Calculated properties

HSE06 hybrid DFT gives Pb substituting for In in TaNbIn (I4mm) (1 in 9) a substitution energy of 0.28 eV. r2SCAN meta-GGA gives Sc2TlInSe4 (P2/m) an energy of mixing from ScInSe2 and ScTlSe2 in the R-3m structure of 0.633 meV/atom. MS1 gives the (100) surface of MgSnN2 (Pna21) (8.9 Å film) (remark: doubtful: it includes the strain energy of another functional's geometry) a surface energy of 1.69 J/m². r2SCAN meta-GGA predicts that CaCoIrSi$_2$(100) surface (No. 119) (5.9 Å thick) has a density of states within about 0.2 eV of the Fermi level of 0.723 states/eV per atom. r2SCAN+SOC gives Pt$_2$Te(0001) surface (No. 194) (17.4 Å thick) a work function of 4.91 eV. LAK gives the (100) surface of MgZn2S3 (Cmc21) (17.4 Å film) a theoretical smallest direct gap of 3.695 eV. rVV10 gives AuPtTi (No. 107) a theoretical band gap of 0.00 eV. DFT (PBEsol) predicts that a Ta_{Ce} center in a sheet of CeH2P2O6 (1 in 4) has a lattice constant a of 5.634 Å, a height between the outermost atoms of 6.348 Å, a mean distance from the doped site to its 6 nearest neighbours of 1.965 Å and a change in area per atom of -3.132 %. PET-OMat-S (machine-learned potential) gives Cu2HgGeTe2S2 (Fmm2) a bulk modulus of 52 GPa. HSE06 hybrid DFT gives Al$_{18}$Ni$_3$TaTi$_2$ (No. 5) a formation energy of -0.31 eV per atom. r2SCAN meta-GGA gives a (110) slab of RuSc$_2$Sn (≈9-Å-thick layer with the outermost Ru substituted by Rh, indices in the ordered crystal's lattice basis) a density of states within about 0.2 eV of the Fermi level of 0.697 states/eV per atom. N12 predicts that a neutral titanium vacancy (V$_{Ti}$) in GeSiTi$_4$ (No. 124) (supercell size: 24 atoms) has a density of states within about 0.4 eV of the Fermi level of 0.968 states/eV per atom. HSE06+D3(BJ) predicts that nitrogen at the sulfur position (N$_{S}$) (site 3 of 5) in NbS$_5$Te$_3$W$_3$ (No. 156) (1 in every 15 substituted) (remark: doubtful: the cell isn't fully relaxed) has a density of states within about 0.4 eV of the Fermi level of 0.316 states/eV per atom. HSE06 hybrid DFT predicts that AgAlGaPd$_6$ (No. 42) has a density of states within about 0.4 eV of the Fermi level of 0.262 states/eV per atom and an energy of mixing from Pd6AgAl2 and Pd6AgGa2 in the Fmmm structure of -0.164 meV/atom. HSE06 hybrid DFT gives a neutral oxygen vacancy (V$_{O}$) (site 2 of 2) in sodium iodate (No. 62) (supercell size: 40 atoms) a theoretical widest gap near the Fermi level of 3.753 eV and a theoretical gap between filled and empty levels of 3.753 eV. HSE06 hybrid DFT predicts that AsRhSr(11$\bar{2}$0) surface (No. 194) (6.2 Å thick) has a theoretical band gap of 0.00 eV. r2SCAN+D3(BJ) predicts that LiNaSSe$_3$V$_2$ (No. 12) (remark: doubtful: it includes the strain energy of another functional's geometry) has a formation energy of -1.12 eV per atom. r2SCAN meta-GGA gives a neutral aluminum vacancy (V$_{Al}$) in AlFe$_2$Ga (No. 123) (supercell size: 32 atoms) (remark: doubtful) a net spin moment of the cell of 30.34 μB. DFT (PBEsol) predicts that a neutral ruthenium vacancy (V$_{Ru}$) (next to 6 Ru, 1 Sb and 7 Ti) in Ru$_6$SbTi$_5$ (No. 71) (supercell size: 24 atoms) (remark: doubtful: the average over energy may be far from the value at the Fermi level itself, and can even change the other way) has a density of states within about 0.4 eV of the Fermi level of 0.305 states/eV per atom. optB88-vdW predicts that NiSc$_3$Zn$_2$(010) surface (No. 65) (13.7 Å thick) has a work function of 3.46 eV. HSE06 hybrid DFT predicts that KZnP (P63/mmc) has a lattice constant a of 4.092 Å, a lattice constant c of 10.24 Å, a density of 3.031 g/cm³, a mean distance to the nearest neighbour of 2.736 Å and a shortest distance between two atoms of 2.362 Å. Measurements on it find a = 4.09, c = 10.14 Å (diffraction). vdW-DF3-opt1 predicts that bismuth(III) fluoride(100) surface (No. 62) (9.8 Å thick) has an electron affinity of 3.25 eV. r2SCAN+rVV10 predicts that PdTa$_2$Te$_6$ (No. 12) has a volume of 27.6 Å³ per atom. r2SCAN meta-GGA gives Ba3In2AsP3 (Cm) a density of 4.901 g/cm³, a mean distance to the nearest neighbour of 2.783 Å, a lattice constant a of 14.84 Å, a lattice constant b of 4.402 Å, a lattice constant c of 10.18 Å and a β of the conventional cell of 124.4 °. r2SCAN meta-GGA predicts that a neutral nitrogen vacancy (V$_{N}$) (site 3 of 3) in Al$_2$Ga$_2$N$_3$P (No. 160) (32-atom simulation cell, with respect to the elemental phases) has a formation energy of 4.23 eV. r2SCAN+SOC predicts that AgScZn$_2$(110) surface (No. 216) (11.3 Å thick) (remark: doubtful) has a density of states within about 0.2 eV of the Fermi level of 0.504 states/eV per atom. WC predicts that Cd$_2$S$_3$Se$_2$Zn$_3$ (No. 44) (remark: doubtful: it includes the strain energy of another functional's geometry) has a formation energy of -0.67 eV per atom. MS1 predicts that a neutral gallium vacancy (V$_{Ga}$) (site 5 of 6) in Ga$_8$N$_7$P (No. 8) (32-atom simulation cell, with respect to the elemental phases) (remark: doubtful: it includes the strain energy of another functional's geometry) has a formation energy of 5.54 eV. r2SCAN meta-GGA gives C$_4$NbTa$_2$Ti(100) surface (No. 119) (8.8 Å thick) a mean distance to the nearest neighbour of 2.123 Å, a distance between the film's outermost nuclei of 6.738 Å and a shortest distance between two atoms of 2.035 Å. DFT (PBEsol) predicts that CsHNaP(11$\bar{2}$0) surface (No. 156) (5.1 Å thick) has a surface energy of 0.28 J/m². r2SCAN meta-GGA predicts that neutral indium on the titanium site (In$_{Ti}$) (13-fold site) in In$_3$O$_2$Ti$_9$ (No. 164) (28-atom simulation cell, with respect to the elemental phases) has a formation energy of 1.20 eV. rev-vdW-DF2 gives W substituting for Sr in rock-salt SrO (Fm-3m) (1 in 16) a net spin moment of the cell of 2 μB and a largest spin moment on one atom of 1.830 μB.